Simulation summary

Formula & Symmetry & Case & Method & Remark & Highest zone-center phonon [cm⁻¹] & expt. \\
\hline
AuGa2 & Fm-3m & at 2.5 GPa & r2SCAN & without LO-TO splitting & 158 & - \\
CsCl-type TaMo & - & on the lattice of WMo & EAM (force field) & without LO-TO splitting & 193 & - \\
rock-salt LaTe & Fm-3m & - & LDA & without LO-TO splitting & 161 & - \\
CaCu5-type LaCu5 & P6/mmm & - & PBEsol & without LO-TO splitting & 248 & - \\
cubic Rb$_{2}$PbCl$_{6}$ & #225 & - & PBEsol & without LO-TO splitting & 271 & - \\
fluorite-type PtAl$_{2}$ & - & - & PET-OMat-S (machine-learned potential) & without LO-TO splitting & 269 & - \\
rocksalt NbC & - & -0.8% biaxial strain in the (111) plane & PET-OMat-S (machine-learned potential) & without LO-TO splitting & 494 & unstrained NbC (Fm-3m): zone-centre TO phonon 17 THz (zone-centre optical mode, TO and LO not distinguished) \\
tetragonal Li$_{2}$CN$_{2}$ & #139 & +5.4% shear strain between [100] and [001] & PBEsol & without LO-TO splitting & 2061 & unstrained Li2CN2 (I4/mmm): highest zone-centre phonon 2035 cm⁻¹ (powder, diffuse-reflectance FTIR) \\
MoZrTiN3 & I4mm & - & PET-OMAD-S (machine-learned potential) & without LO-TO splitting & 594 & - \\
B2 AuZn & Pm-3m & -0.5% uniaxial strain along [111] & PBEsol & without LO-TO splitting & 149 & - \\
wurtzite GaSb & #186 & - & PET-OMAD-S (machine-learned potential) & without LO-TO splitting & 214 & GaSb (F-43m): highest zone-centre phonon 226 cm⁻¹ (by Raman scattering, on a bulk sample) \\
α-AgGaO$_{2}$ & #166 & - & PBEsol & without LO-TO splitting & 653 & highest zone-centre phonon 674 cm⁻¹ (3-layer polytype, powder, Raman) \\
trigonal TaTiC & #156 & - & PET-OMAD-S (machine-learned potential) & without LO-TO splitting & 649 & - \\
scheelite-type BaMoO$_{4}$ & - & at 12 GPa & PBEsol & without LO-TO splitting & 916 & BaMoO4 (I41/a) at ambient pressure: highest zone-centre phonon 892 cm⁻¹ (spontaneous Raman) \\
TaRuCo2 & P4/mmm & - & PBEsol & without LO-TO splitting & 240 & - \\
trigonal AlIrAgCu & #156 & - & PBEsol & without LO-TO splitting & 379 & - \\
AlH3 & R-3c & at 3 GPa & LDA & without LO-TO splitting & 1965 & - \\
cubic Li$_{2}$AuSn & #216 & - & PET-OMAD-S (machine-learned potential) & without LO-TO splitting & 344 & - \\
tetragonal Ti$_{2}$CuAl & #123 & - & MACE-MPA-0 (machine-learned potential) & without LO-TO splitting & 318 & - \\
AlB2-type NbB$_{2}$ & - & +1% uniaxial strain along [0001], other dimensions held & rev-vdW-DF2 & without LO-TO splitting & 810 & - \\
B1 KBr & - & - & PBEsol & without LO-TO splitting & 113 & KBr (Fm-3m): highest zone-centre phonon 115 cm⁻¹ (film, far-infrared transmission) \\
trigonal TaNbMo & #156 & - & PET-OMat-S (machine-learned potential) & without LO-TO splitting & 202 & - \\
trigonal CaMg$_{2}$P$_{2}$ & #164 & - & PET-OMat-S (machine-learned potential) & without LO-TO splitting & 317 & - \\
θ-Al$_{2}$Cu & #140 & at 1.5 GPa & PET-OMAD-S (machine-learned potential) & without LO-TO splitting & 328 & - \\
tetragonal NbSiC$_{2}$ & #115 & - & MACE-MPA-0 (machine-learned potential) & without LO-TO splitting & 515 & - \\
hexagonal YAgO$_{2}$ & #194 & - & PBEsol & without LO-TO splitting & 653 & - \\
alpha-GeTe & - & -2% biaxial strain in the (0001) plane & r2SCAN & without LO-TO splitting & 170 & unstrained GeTe (rhombohedral, R3m): highest zone-centre phonon 122 cm⁻¹ (A1 mode, Raman) \\
tetragonal ScGaAl$_{2}$N$_{4}$ & #99 & - & PBEsol & without LO-TO splitting & 745 & - \\
cubic CuY & #221 & - & PET-OMat-S (machine-learned potential) & without LO-TO splitting & 141 & - \\
B2 ScAg & Pm-3m & - & PBEsol & without LO-TO splitting & 168 & - \\
RbO3Cl & R3m & - & PBEsol & without LO-TO splitting & 898 & - \\
CaMg2Bi2 & P-3m1 & at 4 GPa & PBEsol & without LO-TO splitting & 253 & - \\